1. yttrium indium nitride (YInN2) (space group Pm): PET-OMat-S (machine-learned potential) (remark: without LO-TO splitting) top zone-centre optical mode 545 cm⁻¹
2. K4CdP2 (space group R-3m), -1.6% uniaxial strain along [11-20]: GGA-PBEsol (remark: without LO-TO splitting) top zone-centre optical mode 344 cm⁻¹; vs measured: unstrained K4CdP2 (R-3m): highest zone-centre phonon 355 cm⁻¹ (powder, far-infrared absorption)